DFT results

LDA gives NaZn$_2$GaO$_4$ (#121) an atomic volume of 11.9 Å3/atom. LDA gives ordered In$_{0.2}$Al$_{0.8}$N (#87) an atomic volume of 9.0 Å3/atom. r2SCAN predicts that SrHN (Pnma) has an atomic volume of 13.9 Å3/atom. r2SCAN gives Sc$_4$Ni$_6$SnGe$_3$ (#6) an atomic volume of 15.3 Å3/atom. PBEsol gives MgHf$_4$Zr$_5$ (#123) an atomic volume of 22.0 Å3/atom. PET-MAD-S 1.6 (machine-learned potential) gives Zr$_2$VN$_2$ (#12) an atomic volume of 12.8 Å3/atom. PET-OMat-S (machine-learned potential) predicts that FeCo$_2$Pt$_5$Ni$_2$ (#10) has an atomic volume of 13.3 Å3/atom. r2SCAN predicts that SrCa2Au (Pnma) has an atomic volume of 35.7 Å3/atom. PET-MAD-S 1.6 (machine-learned potential) predicts that Sn$_2$Ag$_3$AuIn$_2$Bi$_2$ (#156) has an atomic volume of 28.4 Å3/atom. PET-MAD-S 1.6 (machine-learned potential) predicts that cubic Cs$_2$AgBiI$_6$ has an atomic volume of 44.2 Å3/atom. Measurements on SrTa2O6 (Pnma) find a volume of 13.12 Å³/atom (diffraction). r2SCAN predicts that SrTa$_2$O$_6$ (#162) has an atomic volume of 14.5 Å3/atom. HSE06+D3(BJ) gives AsO (#2) an atomic volume of 15.2 Å3/atom. GFN1-xTB (tight binding) predicts that ordered Nb$_2$Se$_{0.75}$S$_{0.25}$ (#107) (remark: doubtful: it relaxed to a cell whose proportions differ from the given one's by over 8%) has an atomic volume of 17.3 Å3/atom. SevenNet-0 (machine-learned potential) gives Mg$_3$HfZr$_2$Ni$_3$ (#38) (remark: doubtful: it relaxed to a cell whose proportions differ from the given one's by over 8%) an atomic volume of 17.4 Å3/atom. HSE06 gives Cs2Tl3I2Br3 (C2/m) an atomic volume of 46.5 Å3/atom. PET-OMAD-S (machine-learned potential) predicts that SrCa2Zn2Ga2 (R-3m) has an atomic volume of 24.8 Å3/atom.